Simulation summary

| Formula | Symmetry | experiment | Theory | Cell volume per atom [Å³ per atom] |
|---|---|---|---|---|
| Cr2 O8 Pb1 Sr1 | P-3m1, no. 164 | - | r2SCAN | 17.4 |
| Bi3 In2 La1 | Cmmm, no. 65 | - | r2SCAN+rVV10 | 30.3 |
| In1 Nb14 Ta1 | P4/mmm, no. 123 | - | r2SCAN | 18.2 |
| Ag1 Fe4 Nb1 | F-43m, no. 216 | - | r2SCAN | 13.6 |
| Li1 Na1 S3 Th1 | P2_1/m, no. 11 | - | r2SCAN | 23.1 |
| Sc2Se2S | C2/m | - | r2SCAN | 23.2 |
| Ba1 In2 O6 Sr2 | I4mm, no. 107 | - | r2SCAN | 16.2 |
| Ca1 Cr1 F5 | C2/c, no. 15 | volume = 14.11 Å³/atom (diffraction) | r2SCAN+U | 14.1 |
| C6H12N6O9Pb | P-1 | volume = 9.94 Å³/atom (110 K, diffraction) | r2SCAN+rVV10 | 9.6 |
| Nb1 P1 Ta2 | Cmcm, no. 63 | - | r2SCAN | 16.4 |
| Au1 I4 Na1 O12 | P2_1/c, no. 14 | volume = 15.13 Å³/atom (293 K, diffraction) | r2SCAN | 15.3 |
| AgCuZrTe3 | C2/m | - | r2SCAN+rVV10 | 26.6 |
| Al1 Fe4 Ni15 | P4/mmm, no. 123 | - | r2SCAN | 10.9 |
| H2 O3 Sr2 | P-3m1, no. 164 | - | r2SCAN+rVV10 | 14.2 |
| Al9 Ca2 Pt3 | C2/c, no. 15 | Al9 Ca2 Pt3 (Cmcm): volume = 16.90 Å³/atom (293 K, diffraction) | r2SCAN | 16.9 |
| Mn12 P7 | P-6, no. 174 | - | r2SCAN | 12.1 |
| C3 Cl5 Gd6 | C2/m, no. 12 | volume = 22.19 Å³/atom (diffraction) | r2SCAN | 22.1 |
| YCuAl | Pnma | - | r2SCAN | 19.2 |
| Au3 Cu2 Zn1 | Cmmm, no. 65 | - | r2SCAN | 14.8 |
| CeCr2B6 | Immm | volume = 9.40 Å³/atom (diffraction) | r2SCAN | 9.2 |
| Mg6 Zn7 | R-3m, no. 166 | - | r2SCAN | 17.2 |
| Ag1 Co1 O4 P1 | I-4, no. 82 | Ag1 Co1 O4 P1 (P-1): volume = 11.54 Å³/atom (diffraction) | r2SCAN+U | 14.3 |
| Ge3 La1 Sr1 | Cmcm, no. 63 | - | r2SCAN | 26.0 |
| HgU2I6 | P-31m | - | r2SCAN+rVV10 | 47.6 |
| La4PdGe3 | Pmm2 | - | r2SCAN | 27.0 |
| Ag1 Ge1 O5 Sn1 | C2/c, no. 15 | - | r2SCAN | 12.6 |
| Al1 Cu2 Hf2 In1 Ni2 | P-4m2, no. 115 | - | r2SCAN | 14.8 |
| As2 Fr2 Sn1 | Ibam, no. 72 | - | r2SCAN+rVV10 | 40.7 |
| Ir2 Ni2 P3 Y2 | I-4m2, no. 119 | - | r2SCAN | 15.8 |
| KNaCuP | P21/m | - | r2SCAN | 22.7 |
| Au2 Si1 Te3 | Cc, no. 9 | - | r2SCAN+rVV10 | 27.8 |
| Hf2ZrNi4Ge4 | Immm | - | r2SCAN | 14.8 |